Computed values

PET-OMAD-S (machine-learned potential) run on ordered Hf0.25Zr0.75O2 [Pmmm] finished: atomic volume = 10.7 Å3/atom
revPBE run on Ag [Fm-3m] finished: atomic volume = 18.4 Å3/atom [experimental value: volume 16.87 Å³/atom (diffraction)]
GFN1-xTB (tight binding) run on PbSi7C8 [Pm] finished: atomic volume = 11.9 Å3/atom
MACE-MPA-0 (machine-learned potential) run on GaAlO3 [R3] finished: atomic volume = 9.7 Å3/atom
Vashishta (force field) run on β-quartz SiO2, (11-20) biaxial strain, ε = -1% finished: atomic volume = 13.2 Å3/atom [experimental value: unstrained SiO2 (P6222): volume 13.23 Å³/atom (diffraction)]
CHGNet 0.3.0 (machine-learned potential) run on AlB2-type TiB2 [P6/mmm], at 12 GPa finished: atomic volume = 8.2 Å3/atom [experimental value: TiB2 (P6/mmm) at ambient pressure: volume 8.59 Å³/atom (diffraction)]
DFT-PBEsol run on Sn2RbAsBr2 [P-6m2] finished: atomic volume = 31.0 Å3/atom
WC run on WZrN2 [P-6m2] finished: atomic volume = 12.7 Å3/atom
PET-OMat-S (machine-learned potential) run on In2Ga3AlN6 [Pm], -1.5% biaxial strain in the (001) plane finished: atomic volume = 12.7 Å3/atom
DFT-PBE run on Ti3VO8 [P-4m2], +0.8% uniaxial strain along [001] finished: atomic volume = 11.6 Å3/atom
SevenNet-0 (machine-learned potential) run on SnSi5Ge6 [Pmm2] finished: atomic volume = 22.9 Å3/atom
MACE-MPA-0 (machine-learned potential) run on In3Ga2P4As [R3m] finished: atomic volume = 25.0 Å3/atom
rev-vdW-DF2 run on pyrochroite H2MnO2 [P-3m1] (remark: not the ground state) finished: atomic volume = 8.8 Å3/atom [experimental value: volume 8.20 Å³/atom (300 K, diffraction)]
DFT-PBE run on Ga2Al2N3As [Cm] finished: atomic volume = 13.8 Å3/atom
MACE-MPA-0 (machine-learned potential) run on NiPtFeMn [P4mm], (110) biaxial strain, ε = -2.4% finished: atomic volume = 13.0 Å3/atom
DFT (LDA) run on AlB2N3 [Fmm2] finished: atomic volume = 9.7 Å3/atom
DFT (LDA) run on AgMg [R-3m], (0001) biaxial strain, ε = -1.5% finished: atomic volume = 17.0 Å3/atom [experimental value: unstrained AgMg (Pm-3m): volume 16.85 Å³/atom (diffraction)]
PET-OMAD-S (machine-learned potential) run on Ru5CoLu2B4 [Cmmm], (010) biaxial strain, ε = +2% finished: atomic volume = 12.5 Å3/atom
MACE-MPA-0 (machine-learned potential) run on anatase TiO2 [I41/amd] finished: atomic volume = 11.8 Å3/atom [experimental value: volume 11.36 Å³/atom (diffraction)]
MACE-MPA-0 (machine-learned potential) run on ordered In1.5Al0.5O3 [R3], (0001) biaxial strain, ε = +2.4% finished: atomic volume = 12.2 Å3/atom
PET-OMat-S (machine-learned potential) run on Pd2CoSi6 [I4/mmm] finished: atomic volume = 15.0 Å3/atom
PET-OMat-S (machine-learned potential) run on AlInSc2N4 [C2/m], +2.4% [100] uniaxial strain finished: atomic volume = 11.3 Å3/atom
revTPSS run on CoNiB [Fmmm], -3.6% biaxial strain in the (100) plane finished: atomic volume = 8.1 Å3/atom
DFT-r2SCAN run on anatase-type ZrO2, +1.5% [001] uniaxial strain finished: atomic volume = 14.4 Å3/atom [experimental value: unstrained ZrO2 (P21/c): volume 11.88 Å³/atom (diffraction)]